DFT results

r2SCAN+rVV10 gives F-43m SiC(110) on I-42d ZnGeP2(110) an interfacial work of separation of 2.32 J m⁻², a shortest nearest-neighbor distance across the interface of 1.89 Å and a dipole-induced potential shift at the interface of 0.0618 eV. r2SCAN+rVV10 predicts that P21/c LaTaO4(001) on Pm-3m SrTiO3(110), fit 2 has an interfacial work of separation of 1.30 J m⁻², a shortest nearest-neighbor distance across the interface of 2.15 Å and a dipole-induced potential shift at the interface of 0.405 eV. r2SCAN+rVV10 predicts that Cr(110) on tetragonal zirconia-structured ZrO₂(101) has a film–substrate separation of 1.35 Å. r2SCAN+rVV10 with HSE06 band edges predicts that Mo0.75W0.25S2 on InSe (remark: this method failed a lab check: barrier for holes) has a valence band offset ΔE_v (positive if lower in the top layer) of -0.279 eV. In experiments on Cr2O3 (corundum, R-3c), the smallest direct gap is 3.2 eV (film, 300 K, UV-Vis-IR absorption). r2SCAN gives α-chromium(III) oxide a calculated lowest direct bandgap of 2.66 eV. r2SCAN+rVV10 gives ZnGeAs₂(110) on CsCl(110) an interfacial work of separation of 0.260 J m⁻², a shortest nearest-neighbor distance across the interface of 3.67 Å and a dipole-induced potential shift at the interface of 0.470 eV. r2SCAN+rVV10 gives Hf(0001) on GaP(110) (remark: this method failed a lab check: work of separation) an interfacial work of separation of 2.86 J m⁻². r2SCAN+rVV10 predicts that NiSb(101̄0) on NaNO₃(101̄4) has a shortest nearest-neighbor distance across the interface of 3.26 Å and a dipole-induced potential shift at the interface of -0.00375 eV. r2SCAN+rVV10 gives Fm-3m Pd(110) on Pnma NdRhO3(100) a shortest nearest-neighbor distance across the interface of 1.96 Å and a dipole-induced potential shift at the interface of 0.410 eV. Measurements on PbBi2Nb2O9 (Cmc21) find an optical gap of 2.88 eV (at an unstated temperature, by diffuse reflectance, on a powder). HSE06 predicts that ferroelectric lead bismuth niobate has a calculated lowest direct bandgap of 3.85 eV and a calculated band gap with SOC of 3.30 eV. r2SCAN+rVV10 predicts that HfIr₃(111) on NaScO₂(0001) has a shortest nearest-neighbor distance across the interface of 2.93 Å and a dipole-induced potential shift at the interface of 2.89 eV. r2SCAN+rVV10 predicts that bilayer CuTe₂Cl has a work of adhesion of 0.326 J m⁻², a tangential stiffness of 20.8 GPa/nm and an interlayer gap measured between outermost atom centers of 2.61 Å.